Computed values

According to BEEF-vdW, a neutral boron vacancy (V_B) (site 2 of 2) in neptunium hexaboride (P4/mmm) (supercell size: 28 atoms) (remark: doubtful) has a net spin moment of the cell of 0.457 μB and a largest spin moment on one atom of 3.802 μB.

According to optPBE-vdW, a (100)-oriented surface of Cs2ReFBr5 (I4mm) (14.9 Å thick) (remark: not the ground state) has a calculated band gap of 0.71 eV.

At the r²SCAN+rVV10 level, a (110)-oriented surface of Pt5Ni4Cu (P4/mmm) (7.6 Å thick) shows a net moment of 0.58 μB/atom.

At the HSE level, an antimony-for-sulfur substitution (Sb_S) in Al2SSe2 (I41md) (sublattice concentration 1/6) shows a calculated gap between filled and empty levels of 1.490 eV, a net spin moment of the cell of 1 μB and a largest spin moment on one atom of 0.523 μB.

In the lab, Ta3Au (A15, Pm-3n) shows a band gap of 0 eV (a metal, no gap). According to mBEEF, Ta3Au (P4/mmm) has a calculated band gap of 0.00 eV.

At the GGA-PBEsol level, TiCo3Ni5 (Imm2) shows an energy of formation of -0.14 eV/atom.

At the HSE level, a (10-10)-oriented surface of TaReSi (P-62m) (17.8 Å thick) shows a work function of 4.61 eV.

According to r²SCAN+SOC, a tin-for-aluminum substitution (Sn_Al) in Co2AlSi2 (P-3m1) (sublattice concentration 1/9) has a density of states within about 0.4 eV of the Fermi level of 0.310 states/eV per atom.

According to PBEsol+DMFT, CoPd2Se4 (C2/m) has a largest lasting moment of a d shell in the paramagnet of 0.261 μB, a largest instantaneous moment of a d shell of 1.439 μB and a mass enhancement of the quasiparticles of 1.216.

According to MACE-MPA-0 (machine-learned potential), a tin-for-gallium substitution (Sn_Ga) in LaRu2Ga2B (P4/mmm) (sublattice concentration 1/8) has a substitution energy of 0.47 eV.

At the r²SCAN-L level, La4Zn3Ga (R-3m) (remark: doubtful: it includes the strain energy of another functional's geometry) shows an energy of formation of -0.41 eV/atom.

According to r²SCAN, a (001)-oriented surface of MgPd2As (Pnma) (14.0 Å thick) has a surface energy of 1.00 J/m2.

According to BEEF-vdW, a (101)-oriented surface of Hf4CuP (P4/mcc) (8.1 Å thick) has a work function of 3.83 eV.

At the GGA-PBEsol level, a neutral H interstitial in LaCoNi (P-6m2) (24-atom cell, from the pure elements) shows a defect formation energy of -0.44 eV.

At the rev-vdW-DF2 level, an yttrium-for-lanthanum substitution (Y_La) in La2ScPd4Sb3 (C222) (sublattice concentration 1/6) shows a density of states within about 0.4 eV of the Fermi level of 0.500 states/eV per atom.

According to GGA-PBEsol, a nickel-for-indium substitution (Ni_In) in wolframite-type indium vanadate (sublattice concentration 1/4) has a net spin moment of the cell of 1 μB and a largest spin moment on one atom of 0.726 μB.

At the r²SCAN level, Zn7SeTe6 (R3m) shows a lattice constant a of 4.282 Å and a lattice constant c of 73.31 Å.

At the r²SCAN level, TiSnSi2O8 (Pmmm) shows a mean distance from Sn to its 6 nearest neighbours of 1.987 Å.

According to HSE, a nitrogen-for-carbon substitution (N_C) (site 1 of 3) in GeSi12C3 (Cm) (sublattice concentration 1/6) (remark: doubtful: the cells may differ in a second way, such as a distortion that only some of them made, so their differences needn't come from the stated change) has a density of states within about 0.4 eV of the Fermi level of 0.069 states/eV per atom.

At the GGA-PBEsol level, a (100)-oriented surface of Li2TlMnBr6 (P-1) (20.8 Å thick) shows a work function of 5.51 eV.

According to OFR2, an iodine-for-tellurium substitution (I_Te) in Ba2AuTe2F2 (P-4m2) (sublattice concentration 1/8) has a density of states within about 0.4 eV of the Fermi level of 0.387 states/eV per atom.

Measurements on undoped Ag2Te3Mo3O16 (C2) find a band gap of 2.85 eV. At the r²SCANh level, the neutral tellurium self-interstitial (Te_i) in Ag2Te3Mo3O16 (C2) (supercell size: 24 atoms) shows a calculated widest gap near the Fermi level of 0.837 eV, a calculated gap between filled and empty levels of 0.828 eV and a net spin moment of the cell of 4 μB.

According to HSE, a (110)-oriented surface of Ti2NbIn (Fm-3m) (11.6 Å thick) has a work function of 4.45 eV.

At the HISS+SOC level, a (100)-oriented surface of Sr2SbBr (I41/amd) (9.7 Å thick) shows an ionization energy of 3.85 eV.